{"formula": "cubic CsGeBr3", "sg": "Pm-3m", "xc": "PET-OMAD-S (machine-learned potential)", "volume per atom [Å³ per atom]": 33}
{"formula": "MgO", "sg": "Fm-3m", "experimental value": "volume = 9.34 Å³/atom (296 K, diffraction)", "xc": "SCAN", "volume per atom [Å³ per atom]": 9}
{"formula": "Mn3NiAs", "sg": "P4/mmm", "xc": "PBEsol", "remark": "not the ground state", "volume per atom [Å³ per atom]": 17}
{"formula": "ordered TiSi0.75Ge0.25", "sg": "P2/m", "xc": "LDA", "volume per atom [Å³ per atom]": 14}
{"formula": "Ni2PtCuAl2", "sg": "P-4m2", "case": "at 10 GPa", "xc": "r2SCAN", "volume per atom [Å³ per atom]": 14}
{"formula": "Zn6SeTe5", "sg": "P3m1", "xc": "PBEsol", "volume per atom [Å³ per atom]": 27}
{"formula": "PtNiTe2", "sg": "R3m", "case": "+1% biaxial strain in the (0001) plane", "xc": "LDA", "volume per atom [Å³ per atom]": 21}
{"formula": "NiCu7In4", "sg": "P-3m1", "case": "at 8 GPa", "xc": "PBEsol", "volume per atom [Å³ per atom]": 14}